DFT results

With HSE, we obtain for BeCaO$_{2}$ [I-42d, no. 122] an E$_{form}$ of -2.78 eV per atom. With HSE06+D3, we obtain for C$_{5}$H$_{13}$Cl$_{3}$N$_{2}$Zn [P2$_{1}$, no. 4] (at 8 GPa) a computed direct gap E$_{g}$,dir of 7.173 eV. With HSE, we obtain for lithium hexafluorohafnate (Li$_{2}$HfF$_{6}$) [P-31m, no. 162] a computed direct gap E$_{g}$,dir of 10.04 eV. With r²SCAN, we obtain for ordered SrMgSi$_{0.5}$Ge$_{0.5}$ [Pmma, no. 51] a computed electronic band gap of 0.00 eV. Calculations on MgV5O12 [C2] (+1% uniaxial strain along [100]) with MACE-MPA-0 (machine-learned potential) yield an energy relative to the unstrained structure of 0.215 meV atom⁻¹ and an axial stress under uniaxial loading (tensile positive) of 0.493 GPa. Calculations on Al$_{4}$BaO$_{7}$ [C2/c, no. 15] with rigid-ion Morse (force field) (remark: without LO-TO splitting) yield a highest-frequency Γ mode without LO–TO splitting of 930 cm-1. With HSE, we obtain for ZrSn3S7Se [R3m] a computed direct gap E$_{g}$,dir of 1.541 eV. Calculations on titanium aluminium carbide 312 MAX phase (+3% shear strain between [1-100] and [0001]) with HSE03 yield a DOS within ~0.4 eV of E$_{F}$ of 0.245 states/eV per atom, an energy relative to the unstrained structure of 4.785 meV atom⁻¹ and a shear stress of 4.040 GPa. With HSE, we obtain for AgIn$_{2}$NiPd$_{2}$ [P3m1, no. 156] (+2% biaxial strain in the (11-20) plane) a cell volume per atom of 16.6 A^3/atom. Calculations on MoO$_{8}$V$_{2}$ [C2/m, no. 12] with r²SCAN yield an E$_{form}$ of -2.29 eV per atom. Calculations on AlCeGa$_{3}$Ni [Cmcm, no. 63] (on the lattice of CeNiAlSi3) with HSE (remark: doubtful: it relaxed to a cell whose proportions differ from the given one's by over 8%) yield a DOS within ~0.4 eV of E$_{F}$ of 0.624 states/eV per atom. With MACE-MPA-0 (machine-learned potential), we obtain for P$_{3}$Sc$_{2}$Ti [P-3m1, no. 164] a cell volume per atom of 17.3 A^3/atom. With r²SCAN, we obtain for Ge$_{3}$V$_{5}$ [P6$_{3}$/mcm, no. 193] (-3% biaxial strain in the (0001) plane) a DOS within ~0.4 eV of E$_{F}$ of 0.692 states/eV per atom, a spin polarisation in the vicinity of the Fermi level of 3.26 %, a highest spin magnetic moment among all atomic sites of 0.906 μ_B, an energy relative to the unstrained structure of 35.92 meV atom⁻¹ and an average of the two in-plane principal stresses (tension taken as positive) of -14.09 GPa. When Mn3Si (Fm-3m) is measured, the volume is 11.71 Å³/atom (diffraction). With r²SCAN, we obtain for trimanganese silicide (Mn$_{3}$Si) [Fm-3m, no. 225] a cell volume per atom of 12.2 A^3/atom. With rVV10, we obtain for IrOBr [Pmmn] an E$_{form}$ of -0.42 eV per atom. With GGA-PBEsol, we obtain for AgCaSb [P-6m2, no. 187] an E$_{form}$ of -0.67 eV per atom. With LAK, we obtain for bismuth orthoniobate (BiNbO$_{4}$) [Cmc2$_{1}$, no. 36] (+1% uniaxial strain along [010]) a directional harmonic mean hole mass ⟨1/m$_{h}$*⟩⁻¹ of 1.517 mₑ. With LDA, we obtain for Sr3Al [P4/mmm] (remark: without LO-TO splitting) a highest-frequency Γ mode without LO–TO splitting of 192 cm-1. With HSE06+BSE, we obtain for Ba$_{2}$F$_{2}$Li$_{2}$STe [P4mm, no. 99] a power reflection coefficient at 589 nm of 14.70 % and an index of refraction n for 589 nm light of 2.243. Calculations on GePSb$_{2}$Sc$_{4}$ [P-3m1, no. 164] with BEEF-vdW yield an E$_{form}$ of -0.96 eV per atom. With r²SCAN, we obtain for Cu2AuAl [P4/mmm] a mass per unit volume of 10.65 g/cm³, a nearest-neighbor distance averaged over all atoms of 2.589 Å, a lattice parameter a of 3.127 Å, a length of lattice vector c of 5.599 Å and an average distance from the Cu site to its 13 nearest neighbors of 2.764 Å. With r²SCAN, we obtain for Cd$_{3}$SSnTe$_{3}$ [P3m1, no. 156] (+0.8% biaxial strain in the (11-20) plane) a cell volume per atom of 34.2 A^3/atom. When SO2 (Aea2) is measured, the volume is 18.45 Å³/atom (143 K, diffraction). With HSE, we obtain for sulfur(IV) oxide (SO$_{2}$) [Ima2, no. 46] a cell volume per atom of 25.4 A^3/atom. With r²SCAN+SOC, we obtain for STeV [P2/m, no. 10] a DOS within ~0.2 eV of E$_{F}$ of 0.412 states/eV per atom, a highest spin magnetic moment among all atomic sites of 1.498 μ_B and a maximum absolute m$_{orb}$ over all atomic sites of 0.010 μ_B.